DFT results

InBP2 (R-3m) by WC -> density of states within about 0.2 eV of the Fermi level 0.358 states/eV per atom, mean Fermi velocity 9.593 10⁵ m/s
Ti3CN2 (P-3m1) by DFT-PBEsol -> density of states within about 0.2 eV of the Fermi level 0.375 states/eV per atom
Ta (Im-3m) by DFT-PBEsol -> electron-phonon coupling constant λ 0.947, electrons' mean free path at 300 K 3.683 nm [experiment: electron–phonon coupling constant = 0.69 (empirical, from tunnelling, Tc and specific heat)]
Ag (Fm-3m), (001) in-plane biaxial strain of -1.5% by DFT-PBEsol -> longest distance from Ag to its first shell of neighbours 2.879 Å
TaTiGe2Si2 (F222) by PET-MAD-S 1.6 (machine-learned potential) -> lowest optical phonon at the zone centre (negative if imaginary) 120.7 cm⁻¹
Ti (P6/mmm), uniaxial [1-100] strain of +1%, laterally clamped by DFT-PBE -> density of states within about 0.2 eV of the Fermi level 0.940 states/eV per atom, mean Fermi velocity 2.230 10⁵ m/s
beta′-CuZn by PBE+D3(BJ) -> volume 12.4 Å³/atom [experiment: volume = 12.77 Å³/atom (diffraction)]
B2 CoAl, under 9 GPa by DFT-PBEsol (remark: without LO-TO splitting) -> highest zone-center phonon 368 cm-1